{"formula": "gallium(III) antimonide", "sg": "I-4m2", "xc": "LDA (VWN)", "computed E_gap [eV]": 0.0, "observed": "GaSb (sphalerite, F-43m): band gap = 0.7 eV"}
{"formula": "iron monoboride", "sg": "I41/amd", "case": "(110) surface, 5.1 Å film", "xc": "DFT-r2SCAN", "average DOS within approximately ±0.2 eV of the Fermi level [states/eV per atom]": 0.536, "spin polarisation in the vicinity of the Fermi level [%]": -31.16, "highest spin magnetic moment among all atomic sites [μB]": 2.217}
{"formula": "TiSiC2", "sg": "R3m", "case": "neutral C on the Ti site, 64-atom cell, from the pure elements", "xc": "PET-MAD-S 1.6 (machine-learned potential)", "defect formation enthalpy ΔH_f [eV]": 4.3}
{"formula": "HgNa", "case": "thin film exposing the (001) face, about 8 Å thick, with Au for the outermost Hg", "xc": "DFT (LDA)", "average DOS within approximately ±0.2 eV of the Fermi level [states/eV per atom]": 0.351}
{"formula": "magnesium metavanadate", "sg": "Amm2", "case": "N atom occupying an O lattice site (1-fold site), 1 in 24", "xc": "DFT-PBEsol", "net magnetic moment of the simulation cell (spin only) [μB]": 1, "highest spin magnetic moment among all atomic sites [μB]": 0.447}
{"formula": "ordered In0.8Ga0.2P0.2As0.8", "sg": "Imm2", "xc": "DFT-PBEsol", "incompressibility [GPa]": 60}
{"formula": "Mo2Ti2CN", "sg": "I-4m2", "case": "neutral Ti monovacancy, 30-atom cell, from the pure elements", "xc": "MACE-MPA-0 (machine-learned potential)", "defect formation enthalpy ΔH_f [eV]": 3.5}
{"formula": "ZrTi3O8", "sg": "Cm", "case": "neutral O vacancy (site 7 of 8), 36-atom cell, from the pure elements", "xc": "DFT-PBEsol", "defect formation enthalpy ΔH_f [eV]": 5.4}
{"formula": "rock-salt zirconium(III) nitride", "sg": "Fm-3m", "case": "(001) surface, 6.9 Å film", "xc": "DFT (LDA)", "average DOS within approximately ±0.2 eV of the Fermi level [states/eV per atom]": 0.327}
{"formula": "Cr2SbBr2I", "sg": "Pmm2", "case": "sheet, 1 layer", "xc": "DFT-r2SCAN", "spin polarisation in the vicinity of the Fermi level [%]": 85.78, "highest spin magnetic moment among all atomic sites [μB]": 3.682}
{"formula": "palladium diarsenide", "sg": "C2/c", "case": "Pt atom occupying a Pd lattice site, 1 in 18", "xc": "DFT (LDA)", "computed largest energy gap near the Fermi level [eV]": 0.377, "computed energy gap between occupied and unoccupied states [eV]": 0.377}
{"formula": "copper monoiodide", "sg": "P3m1", "case": "ultrathin sheet, 2 layers", "xc": "DFT (LDA)", "CBM effective mass [m_0]": 0.27}
{"formula": "HfSSe", "sg": "P21/m", "case": "ultrathin sheet, 1 layer", "xc": "optB88-vdW", "conduction band minimum below the vacuum level [eV]": 5.2}
{"formula": "AuAg3Mg4", "sg": "Im-3m", "case": "neutral Mg on the Ag site, 64-atom cell, from the pure elements", "xc": "r2SCAN+D3(BJ)", "defect formation enthalpy ΔH_f [eV]": 0.5}
{"formula": "Si2GeSn", "sg": "R3m", "case": "(11-20) surface, 8.2 Å film, hydrogen-capped", "xc": "DFT-PBE", "VBM depth below vacuum [eV]": 4.6}
{"formula": "YNbO4", "sg": "P2/c", "case": "(001) surface, 8.0 Å film", "xc": "DFT (LDA)", "computed E_gap [eV]": 3.3, "observed": "bulk YNbO4 (monoclinic fergusonite, C2/c): band gap = 4.55 eV (powder, UV-vis diffuse reflectance)"}
{"formula": "hafnium germanate", "sg": "I41/a", "xc": "HSE06@PBE", "computed largest energy gap near the Fermi level [eV]": 6.257, "computed energy gap between occupied and unoccupied states [eV]": 6.257}
{"formula": "ordered Sn0.25Ge0.75Te", "sg": "Cm", "case": "(010) surface, 4.2 Å film", "xc": "DFT-HSE06", "conduction band minimum below the vacuum level [eV]": 3.9}
{"formula": "TaTiSi2", "sg": "Immm", "case": "(100) surface, 7.1 Å film", "xc": "DFT-PBE", "work function φ [eV]": 4.0}
{"formula": "Be3MgO4", "sg": "Cm", "case": "(010) surface, 5.7 Å film", "xc": "DFT-PBE", "conduction band minimum below the vacuum level [eV]": 2.0}
{"formula": "Au4Cr", "sg": "I4/m", "case": "(110) surface, 13.8 Å film", "xc": "DFT-PBE", "average distance from each atom to its closest neighbor [Å]": 2.838, "film thickness (nucleus to nucleus) [Å]": 12.66, "minimum interatomic distance [Å]": 2.777}
{"formula": "Pt2Mo", "sg": "Immm", "case": "(010) surface, 7.9 Å film", "xc": "EAM (force field)", "specific surface energy [J/m^2]": 2.2}
{"formula": "SiSn", "sg": "F-43m", "xc": "DFT-r2SCAN", "polycrystalline longitudinal sound velocity [km/s]": 5.178, "transverse acoustic velocity v_T in polycrystalline form [km/s]": 3.075, "Debye temperature from elastic constants [K]": 337.1}
{"formula": "ordered CsAuBr1.5Cl1.5", "sg": "Fmm2", "case": "(110) surface, 4.0 Å film", "xc": "HSE06@PBE", "remark": "doubtful: the k-mesh, or the interpolation on it, may be too coarse", "conduction band minimum below the vacuum level [eV]": 4.6}